Simulation summary

compound  space group  theory  result  experiment
monoclinic BiTlP2S6  P2_1  HSE06 with spin-orbit coupling  HSE06 band gap including spin-orbit coupling 1.69 eV; VB-edge spin splitting Δ_v from HSE06 1 meV; VBM Rashba splitting coefficient calculated with HSE06 0.07 eV Å; HSE06 share of the spin texture along one axis near the VBM 97 %; HSE06 overall share of valence-band-edge spins along a single axis 97 %; CBM spin splitting (HSE06) 268 meV  band gap = 1.81 eV (optical)
orthorhombic GaOs3SiP  P2_12_12_1  HSE06 with spin-orbit coupling  HSE06 band gap including spin-orbit coupling 0.57 eV; VB-edge spin splitting Δ_v from HSE06 360 meV; CBM spin splitting (HSE06) 125 meV; HSE06 Rashba coefficient α_R at the CBM 0.94 eV Å; single-axis share of the spin texture at the conduction band minimum in HSE06 100 %; overall single-axis fraction of the CBM spin texture (HSE06) 100 %  -